{"formula": "Ru₃Si₂Zn", "sg": "P4/mmm", "case": "at a pressure of 3 GPa", "xc": "PET-OMat-S (machine-learned potential)", "average volume per atom [Å³/atom]": 13}
{"formula": "CKN₅O₂", "sg": "Cc", "case": "-1.5% isotropic strain within the (001) plane", "xc": "GGA-PBEsol", "average volume per atom [Å³/atom]": 14}
{"formula": "CoTa₂", "sg": "I4/mcm", "case": "+0.8% [001] uniaxial strain", "experimental value": "unstrained CoTa2 (I4/mcm): volume 15.49 Å³/atom (diffraction)", "xc": "GGA-PBEsol", "average volume per atom [Å³/atom]": 15}
{"formula": "B-Ta2O5", "sg": "C2/c", "case": "+0.75% uniaxial strain along [100]", "experimental value": "unstrained Ta2O5 (Pmmm): volume 12.73 Å³/atom (diffraction)", "xc": "TM", "average volume per atom [Å³/atom]": 12}
{"formula": "C₁₀H₁₂Br₂CuN₄O₂", "sg": "P-1", "case": "at a pressure of 2 GPa", "experimental value": "C10H12Br2CuN4O2 (P-1) at ambient pressure: volume 10.84 Å³/atom (123 K, diffraction)", "xc": "rVV10", "average volume per atom [Å³/atom]": 10}
{"formula": "N₃YZr₂", "sg": "I4/mmm", "xc": "LAK", "average volume per atom [Å³/atom]": 13}
{"formula": "Au₇Ge", "sg": "Fm-3m", "xc": "HSE", "average volume per atom [Å³/atom]": 18}
{"formula": "ordered Ga₀.₈Al₀.₂P", "sg": "I-4m2", "case": "at a pressure of 1.5 GPa", "xc": "CHGNet 0.3.0 (machine-learned potential)", "average volume per atom [Å³/atom]": 21}
{"formula": "TaW3Se8", "sg": "P-6m2", "case": "+0.8% biaxial strain in the (0001) plane", "xc": "r2SCAN+rVV10", "average volume per atom [Å³/atom]": 21}
{"formula": "BiO₂S₃SbSr₂", "sg": "P-1", "case": "P-1 chemical order, 80% hetero-pairs", "xc": "GGA-PBEsol", "remark": "doubtful: it relaxed to a cell whose proportions differ from the given one's by over 8%", "average volume per atom [Å³/atom]": 22}
{"formula": "PtS₄Ti", "sg": "P2/m", "xc": "r2SCAN+D3(BJ)", "average volume per atom [Å³/atom]": 19}
{"formula": "Ga4P2AsSb", "sg": "P3m1", "xc": "r²SCAN", "average volume per atom [Å³/atom]": 23}
{"formula": "Hg₂PbSe₄Zn", "sg": "Pm", "xc": "SevenNet-l3i5 (machine-learned potential)", "average volume per atom [Å³/atom]": 31}
{"formula": "BiIn₂N", "sg": "P3m1", "xc": "SevenNet-l3i5 (machine-learned potential)", "average volume per atom [Å³/atom]": 24}
{"formula": "Ca₂Cu₆P₅", "sg": "I4/mmm", "case": "-1.6% isotropic strain within the (001) plane", "xc": "CHGNet 0.3.0 (machine-learned potential)", "average volume per atom [Å³/atom]": 15}
{"formula": "CoNi₂PtSi₈", "sg": "R-3m", "case": "at a pressure of 6 GPa", "xc": "SevenNet-l3i5 (machine-learned potential)", "average volume per atom [Å³/atom]": 13}